{"compound": "SnTe", "system": "2D sheet", "method": "DFT-LDA", "mean NN distance [Å]": 2.884, "thickness between the outermost atoms [Å]": 3.141, "length of lattice vector a [Å]": 4.433, "length of lattice vector b [Å]": 4.437, "average nearest-neighbor distance at the 5-coordinate Te site [Å]": 3.094}
{"compound": "β-Nb2N", "space_group": "No. 162", "method": "MACE-MPA-0 (machine-learned potential)", "ΔEf [eV atom⁻¹]": -0.87, "lab value": "formation enthalpy -255.6 kJ/mol (298.15 K, combustion bomb calorimetry)"}
{"compound": "Co6B2Sn5", "space_group": "P-62m", "method": "DFT (PBE)", "volume [Å^3/atom]": 14.3}
{"compound": "Ta3NbC4", "space_group": "No. 12", "method": "r2SCAN meta-GGA", "N(E) within ~0.2 eV of EF [states/eV per atom]": 0.327}